* SrMg2Si2 in P-3m1, no. 164: PET-OMAD-S (machine-learned potential) bulk modulus 39 GPa
* zinc-blende aluminium phosphide, at 4.5 GPa: GGA-PBEsol bulk modulus 105 GPa [observed: AlP (F-43m) at ambient pressure: bulk modulus 95 GPa]
* PtAu in P4/mmm, no. 123: GGA-PBEsol bulk modulus 226 GPa
* Mo2CSi in Pmm2, no. 25: MACE-MPA-0 (machine-learned potential) (remark: doubtful: it relaxed to a cell whose proportions differ from the given one's by over 8%) bulk modulus 185 GPa
* w-boron nitride in P63mc, no. 186, at 8 GPa: GGA-PBEsol bulk modulus 416 GPa [observed: BN (P63mc): bulk modulus 375 GPa (synchrotron powder diffraction in a diamond anvil cell to 66 GPa)]
* KNaTe in P4/nmm: r²SCAN+D3(BJ) bulk modulus 20 GPa
* WRuN in P4/nmm, no. 129: PET-OMat-S (machine-learned potential) bulk modulus 325 GPa
* Ti2ZrC3 in I4/mmm, no. 139: PET-OMAD-S (machine-learned potential) bulk modulus 236 GPa
* Li4Zn3CdAs4 in P-43m, no. 215: GGA-PBEsol bulk modulus 58 GPa
* MgCd3Te4 in P-43m, no. 215: PET-OMAD-S (machine-learned potential) bulk modulus 38 GPa
* BaHgO2 in R-3m, no. 166, biaxially strained by -1.5% in the (0001) plane: GGA-PBEsol bulk modulus 56 GPa
* ZrScNi4Si4 in Cmmm: PET-OMAD-S (machine-learned potential) bulk modulus 159 GPa
* MoRhAl2 in P4/mmm, no. 123: r²SCAN bulk modulus 194 GPa
* InGaAlP3 in P3m1, no. 156: GFN1-xTB (tight binding) bulk modulus 71 GPa
* B2NP in Pmc21, no. 26: PET-OMat-S (machine-learned potential) bulk modulus 223 GPa
* PbGeSeTe in R3m: GGA-PBEsol bulk modulus 44 GPa
* CaScGeH in P-6m2, no. 187: GGA-PBEsol bulk modulus 59 GPa
* Cu2InScO4 in R-3m, no. 166: GGA-PBEsol bulk modulus 141 GPa
* TiPdSi in P4/nmm: GGA-PBEsol bulk modulus 153 GPa
* Cu3Ni in P-6m2, no. 187: GGA-PBEsol bulk modulus 181 GPa
* CsCl-type CaPd in Pm-3m, no. 221: GGA-PBEsol bulk modulus 63 GPa
* GaBP2 in P-4m2, no. 115, biaxially strained by +1% in the (001) plane: GGA-PBEsol bulk modulus 111 GPa
* rock-salt lithium bromide, at 15 GPa: GGA-PBEsol bulk modulus 87 GPa [observed: LiBr (rocksalt, Fm-3m) at ambient pressure: bulk modulus 23.8 GPa (293 K)]
* Cu2MoRu in P4/mmm, no. 123: r²SCAN bulk modulus 227 GPa